Calculated properties

| formula | space group | system | method | remark | result | measured |
|---|---|---|---|---|---|---|
| Ag$_4$Cu$_3$FeF$_{12}$ | P$\bar{1}$, #2 | - | r2SCAN | - | magnetic moment 0.19 μ_B/atom | - |
| GaAl2Sb3 | I-4m2 | +1% uniaxial strain along [001] | r2SCAN | - | electron band mass 0.11 m_0 | - |
| ordered ScIn$_{0.5}$Ga$_{0.5}$O$_3$ | P$\bar{6}$m2, #187 | - | PBEsol | - | Debye temperature Θ$_D$ from the average sound velocity 518.6 K | - |
| nickelous oxide | R$\bar{3}$m, #166 | (0001) biaxial strain, ε = +3% | PW91+U | - | largest atomic spin magnetic moment 1.746 μB | unstrained NiO (NaCl type, rhombohedrally distorted, R-3m): ordered moment 1.8 μB (for Ni) |
| MgZnCu | Imma, #74 | [100] axis strained by +3.6%, remaining dimensions unchanged | PBE | doubtful | ΔE vs. the undeformed cell 8.885 meV atom⁻¹ | - |
| ordered In$_{0.75}$Ga$_{0.25}$Se$_{0.5}$S$_{0.5}$ | P3m1, #156 | - | PBE+D3(BJ) | - | electron band mass 0.11 m_0 | - |
| tantalum(III) nitride | P6$_3$/mmc, #194 | - | r2SCAN | - | volume 10.6 Å^3/atom | volume 9.89 Å³/atom (diffraction) |
| Na3As-type trirubidium arsenide | - | (0001) biaxial strain, ε = -1% | PBE+D4 | doubtful | density of electronic states g(E) within roughly 0.2 eV on either side of the Fermi level 0.087 states/eV per atom | - |
| KNaH2S2 | Pm | -0.5% biaxial strain in the (001) plane | PBE | - | lattice constant b 4.924 Å; c-axis length 6.344 Å; density 1.645 g cm⁻³; nearest-neighbor distance averaged over all atoms 1.860 Å; d$_{min}$(H–first shell) 1.355 Å; maximum first-shell bond length around hydrogen 1.356 Å | - |
| GeSi$_5$C$_5$Sn | P3m1, #156 | - | MACE-MPA-0 (machine-learned potential) | - | G$_{Hill}$ 74.75 GPa; Young's modulus (Voigt–Reuss–Hill average) 191.1 GPa; C11 237.5 GPa; C12 74.52 GPa; C13 103.6 GPa; C33 257.9 GPa | - |
| tungsten(VI) sulfide | P$\bar{4}$2$_1$m, #113 | - | r2SCAN | - | density of electronic states g(E) within roughly 0.4 eV on either side of the Fermi level 0.582 states/eV per atom | - |
| ordered Ta$_{0.5}$Nb$_{0.5}$C | P4/mmm, #123 | - | PBEsol | - | C13 132.1 GPa; C33 740.3 GPa; C44 178.0 GPa; Poisson's ratio from the Hill-averaged bulk and shear moduli 0.223; longitudinal wave speed c$_L$ in a polycrystal 7.514 km s⁻¹; transverse elastic wave velocity in the polycrystal 4.487 km s⁻¹ | - |
| LiCaZn$_2$ | F$\bar{4}$3m, #216 | - | PW91 | - | density of electronic states g(E) within roughly 0.2 eV on either side of the Fermi level 0.601 states/eV per atom; mean Fermi velocity ⟨v$_F$⟩ 4.403 10⁵ m/s | - |
| Sr$_6$GaN$_5$ | P6$_3$/mcm, #193 | (0001) biaxial strain, ε = +2% | PBEsol | - | electron band mass 0.28 m_0 | - |
| Ti$_3$Co$_3$Ge$_2$Si | P$\bar{6}$2m, #189 | (0001) biaxial strain, ε = -4.5% | LAK | - | density of electronic states g(E) within roughly 0.2 eV on either side of the Fermi level 0.460 states/eV per atom; largest atomic spin magnetic moment 0.005 μB | - |
| BiSbSeTe$_2$ | - | two-dimensional crystal | PBEsol | - | ionization potential (IP) 5.25 eV | - |
| TaTiGe$_2$Si$_2$ | F222, #22 | - | PBEsol | - | computed bandgap energy 0.00 eV | - |
| Al6PAs4Sb | R3 | - | PBE | - | electron band mass 0.14 m_0 | - |
| ZrSi$_4$Ge$_5$ | R3m, #160 | - | MACE-MPA-0 (machine-learned potential) | - | formation energy per atom 0.09 eV per atom | - |
| NbVN2 | Ama2 | - | PBE | - | formation energy per atom -1.11 eV per atom | - |
| NaMgHBr$_2$ | Pmmm, #47 | P = 1.5 GPa | PBEsol | - | volume 19.9 Å^3/atom | - |
| Si3H | - | sheet | LDA | - | CBM depth below vacuum 3.97 eV | - |
| In | Im-3m | - | rev-vdW-DF2 | - | volume 27.6 Å^3/atom | In (I4/mmm): volume 25.49 Å³/atom (diffraction) |
| Ti$_2$W$_5$ | Fmmm, #69 | [100] axis strained by +2%, remaining dimensions unchanged | EAM (force field) | - | ΔE vs. the undeformed cell 7.593 meV atom⁻¹; uniaxial stress (tension positive) 7.270 GPa | - |